Simulation summary

the Sr-Pd compound Sr7Pd5 in C2/m, No. 12 was studied in DFT-r2SCAN, where its electron–phonon coupling constant times mean square phonon energy equals 15.7 meV² and its logarithmic moment ω_log of the Eliashberg spectral function at the r2SCAN level, after any spin-orbit correction equals 6.3 meV.

La2Si3O9 in P63/m, No. 176 was studied in DFT-HSE06, where its calculated bandgap equals 6.09 eV.

The (105) surface of GdCo2Ge2 (gadolinium cobalt germanide) in I4/mmm, No. 139 was studied in DFT-r2SCAN, where its WF equals 3.88 eV.

Within r2SCAN+rVV10, Hg3BeSe4 in I-42m is found to have a calculated density of 7.58 g/cm³, a signed distance to the hull of all other phases (positive above) of 38 meV atom⁻¹ and a cohesive energy of 2.49 eV atom⁻¹.

Within AMSET without the carriers' screening of phonons (r2SCAN's bands fitted to HSE06's, with spin-orbit coupling), B3 BeTe is found to have a relative contribution of polar optical phonons to electron scattering in the pure crystal at 600 K of 73 %, an AMSET n-type PF_best/PF_worst at 600 K and the optimal doping for the best axis of 1.0, a peak n-type thermoelectric power factor S²σ at 600 K along the most favorable axis, from AMSET of 30.6 μW/(cm K²), an electrical conductivity σ calculated with AMSET for 10¹⁹ cm⁻³ electron doping at 600 K of 100 S/cm and an AMSET-calculated mobility at 600 K for an electron concentration of 10¹⁹ cm⁻³ of 62 cm²/Vs.

NaCu(SO4)F in C2/c, No. 15 was studied in r2SCAN+U+rVV10, where its calculated bandgap equals 2.54 eV.

Within DFT-r2SCAN, ε-VO(PO4) in Cc, No. 9 is found to have a high-frequency dielectric constant of 4.25, a lowest zone-centre optical mode frequency of 107 1/cm, a highest zone-centre vibrational frequency including the LO shift of 1202 1/cm and an average frequency of the IR-active modes of 347 1/cm.

Ag5Te3 (silver telluride) in I4/mcm, No. 140 was studied in r2SCAN+rVV10, where its bulk modulus B_0 equals 42 GPa.

Within G₀W₀@r2SCAN, double perovskite Ba2ScNbO6 (start: r²SCAN) is found to have a smallest direct quasiparticle gap from G0W0 on top of r2SCAN of 4.64 eV and an E_g,dir − E_g (G0W0 on r2SCAN) of 0.00 eV.

The (041) surface of TaNbB (tantalum niobium boride) in Cmcm, No. 63 was studied in r2SCAN+rVV10, where its WF equals 4.98 eV.

TlLuTe2 (thallium lutetium telluride) in R-3m, No. 166 was studied in r2SCAN+rVV10, where its shear modulus equals 23 GPa and its Young's modulus E equals 58 GPa.

Within r2SCAN+U, CaHoV2O6 in Pc is found to have a shear modulus of 100 GPa and a Young's modulus E of 257 GPa.

Within DFT-HSE06, Zn3Ga2Se6 (zinc gallium selenide) in C2, No. 5 is found to have a calculated minimum direct energy gap of 2.13 eV, a calculated band gap in the presence of spin-orbit coupling of 2.03 eV, a calculated density of 5.09 g/cm³ and a signed distance to the hull of all other phases (positive above) of 14 meV atom⁻¹.

Within r2SCAN+rVV10, the Ba-Ag-Al compound BaAg3Al2 in P6/mmm, No. 191 is found to have a magnetization M of 0.00 Bohr magnetons per atom.

alpha-Al2O3 in R-3c was studied in G0W0 with the Bethe-Salpeter equation (from r2SCAN), where its calculated optical bandgap at the G0W0/BSE level equals 9.22 eV, its energy of the lowest-lying direct excitonic state at the G₀W₀+BSE level equals 9.22 eV and its binding energy of the lowest-lying singlet exciton with one-shot GW energies equals 0.483 eV. When Al2O3 (R-3c) is measured, the band gap is 9.0 eV (sapphire).

Within DFT-r2SCAN, Co3S8 (cobalt sulfide) in R-3, No. 148 is found to have an enthalpy of formation of -0.36 eV atom⁻¹.

Cr2Ta2O11 in R-3m (gap: G0W0, wavelength: 193, thickness: 500) was studied in G₀W₀@r2SCAN, where its one-shot GW gap E_g to which the spectrum is adjusted equals 3.68 eV.

Within r2SCAN+U, Sr3ScCrO6 (strontium scandium chromium oxide) in R-3c, No. 167 is found to have a magnetization M of 0.00 Bohr magnetons per atom.

Within OFR2, the Mn-Pd-Cu compound MnPd2Cu5 in Pbam, No. 55 is found to have a calculated density of 9.72 g/cm³ and a total DOS at the Fermi energy of 0.28 per eV per atom.

Within AMSET (on r2SCAN's bands), AuScS2 (gold scandium sulfide) in R-3m, No. 166 (wavelength: 700, thickness: 2000, diameter: 50, bias: 3, gap: HSE06, bands: semilocal) is found to have a μ_n (photodiode) of 49.6 cm²/Vs and a photodiode hole mobility μ_h of 116.2 cm²/Vs.

Sc4Pb2C (scandium lead carbide) in I4/mmm, No. 139 was studied in Meep, on r2SCAN, where its ER of the wire-grid polarizer (WGP) at 193 nm equals 11.3 dB and its WGP transmission T (λ = 193 nm) equals 28 %.

Within DFT-r2SCAN, the Ba-Ir-Pd compound Ba6IrPd2 in Pnnm, No. 58 is found to have an enthalpy of formation of -0.37 eV atom⁻¹.

Within strained cells' stresses (r2SCAN+rVV10), SrSn3Te4 (strontium tin telluride) in R-3m, No. 166 (temperature: 600, bands: hse06, carriers: holes, doping: 19) is found to have a longitudinal elastic constant c_l (input to AMSET) of 80 GPa.

ordered Cd0.8Zn0.2O in R-3m, No. 166 was studied in DFT-HSE06, where its calculated minimum direct energy gap equals 1.22 eV, its calculated band gap in the presence of spin-orbit coupling equals 1.09 eV, its calculated density equals 8.01 g/cm³ and its signed distance to the hull of all other phases (positive above) equals 55 meV atom⁻¹. When Cd0.8Zn0.2O (alloy, Fm-3m) is measured, the optical gap is 2.52 eV (film, Optical gap).

Within r2SCAN+rVV10, the Sc-Ni-Cu compound Sc2Ni2Cu in Immm, No. 71 is found to have a calculated density of 5.97 g/cm³, a signed distance to the hull of all other phases (positive above) of 6 meV atom⁻¹, a cohesive energy of 4.87 eV atom⁻¹ and a total DOS at the Fermi energy of 0.60 per eV per atom.

the Nb-Pd-Ag compound NbPd5Ag2 in I4/mmm, No. 139 was studied in DFT-r2SCAN, where its calculated density equals 11.11 g/cm³, its signed distance to the hull of all other phases (positive above) equals 1 meV atom⁻¹, its cohesive energy equals 4.35 eV atom⁻¹ and its total DOS at the Fermi energy equals 0.33 per eV per atom.

Within DFT-HSE06, Y3InO6 in Ia-3 is found to have a volume per atom of 14.4 A^3/atom.

Within r2SCAN+U, CaMg14FeO16 (calcium magnesium iron oxide) in Pmmm, No. 47 (remark: without scattering by spins) is found to have a r2SCAN+U phonon thermal conductivity in the a direction at room temperature from Boltzmann transport theory of 21.47 W m⁻¹ K⁻¹, a lattice thermal conductivity along the b axis at room temperature (BTE, r2SCAN+U) of 21.80 W m⁻¹ K⁻¹, a r²SCAN+U Boltzmann transport lattice thermal conductivity κ_lat along [001] at room temperature of 20.20 W m⁻¹ K⁻¹, a largest eigenvalue of κ_lat (r2SCAN+U, phonon BTE, T = 300 K) of 21.80 W m⁻¹ K⁻¹ and an average κ_L at room temperature without isotope scattering (r2SCAN+U, phonon BTE) of 21.67 W m⁻¹ K⁻¹.

the Hf-Mo-Zn compound HfMoZn4 in F-43m, No. 216 was studied in DFT-r2SCAN, where its calculated density equals 10.07 g/cm³, its signed distance to the hull of all other phases (positive above) equals -26 meV atom⁻¹, its cohesive energy equals 3.18 eV atom⁻¹ and its total DOS at the Fermi energy equals 0.41 per eV per atom.

Within Boltzmann equation in r2SCAN, with Al's mass set to 69.7, AlGeO3 in P-31m, No. 162 (temperature: 300, grain: 20, mass of: Al, mass: 69.7) is found to have a directionally averaged κ_L at room temperature from the r2SCAN phonon BTE with one element's mass altered of 40.19 W m⁻¹ K⁻¹, a largest principal value of the r2SCAN BTE lattice thermal conductivity tensor at room temperature with the mass of one element artificially altered of 47.27 W m⁻¹ K⁻¹, a smallest principal component of the lattice thermal conductivity tensor at room temperature from the Boltzmann transport equation with r²SCAN and a modified mass for one element of 26.04 W m⁻¹ K⁻¹, a ratio of maximum to minimum directional lattice thermal conductivity at room temperature from the Boltzmann transport equation with r2SCAN and an altered atomic mass for one element of 1.82, a mean phonon thermal conductivity of the isotopically pure crystal at room temperature from the Boltzmann transport equation in r2SCAN, with the mass of one element altered of 40.95 W m⁻¹ K⁻¹ and a mean relative phonon linewidth at room temperature (BTE, r2SCAN, one element's mass changed) of 0.82 %.

2H-LiNbSe2 in P63/mmc, No. 194 was studied in HSE06, with r2SCAN's spin-orbit correction, where its calculated photodiode band gap equals 1.01 eV.

the Ta-W-Mo compound Ta3W2Mo4 in I4/mmm, No. 139 (spin-orbit: if heavy) was studied in Ziman's formula (on r2SCAN's electron-phonon coupling, with PBEsol's spin-orbit correction), where its temperature coefficient of resistivity (TCR) due to electron-phonon scattering at room temperature equals 0.375 % per K.